First-principles data

We ran r²SCAN on zinc(II) selenide (ZnSe) (Fm-3m) and found that its volume is 18.8 Å³ per atom. In the lab, ZnSe (F-43m) shows a volume of 22.76 Å³/atom (diffraction).
We ran LDA on PbGeSiS6 (P2) (remark: doubtful: it relaxed to a cell whose proportions differ from the given one's by over 8%) and found that its volume is 29.9 Å³ per atom.
When wurtzite InN (P63mc) is calculated with WC, the volume is 15.5 Å³ per atom. When it is measured, the volume is 15.39 Å³/atom (diffraction).
When BaSb2O6 (P-31m) is calculated with CHGNet 0.3.0 (machine-learned potential), the volume is 16.2 Å³ per atom. In experiments on it, the volume is 15.59 Å³/atom (294 K, diffraction).
We ran PET-OMAD-S (machine-learned potential) on Au<sub>2</sub>CuSn<sub>3</sub> (Cmc2<sub>1</sub>) and found that its volume is 21.1 Å³ per atom.
We ran PBEsol+D3 on GaAlP2 (Cm) (+1.2% uniaxial strain along [010]) and found that its volume is 20.4 Å³ per atom.
We ran PET-OMAD-S (machine-learned potential) on Cd6Se5Te (R3) and found that its volume is 29.1 Å³ per atom.
We ran optB86b-vdW on Mn<sub>3</sub>Al (I4/mmm) and found that its volume is 12.1 Å³ per atom.
When BaPbZr<sub>2</sub>O<sub>6</sub> (Pmm2) is calculated with LDA, the volume is 14.2 Å³ per atom.
We ran PET-OMat-S (machine-learned potential) on A15 Ta<sub>3</sub>Si (Pm-3n) ([110] axis strained uniaxially by +3%) and found that its volume is 17.1 Å³ per atom.
When ZrTi3Si4 (Pmmm) is calculated with PET-OMAD-S (machine-learned potential), the volume is 15.0 Å³ per atom.
When FeCoB<sub>2</sub> (I-4m2) ([100] axis strained uniaxially by +0.5%) is calculated with PET-OMat-S (machine-learned potential), the volume is 7.9 Å³ per atom.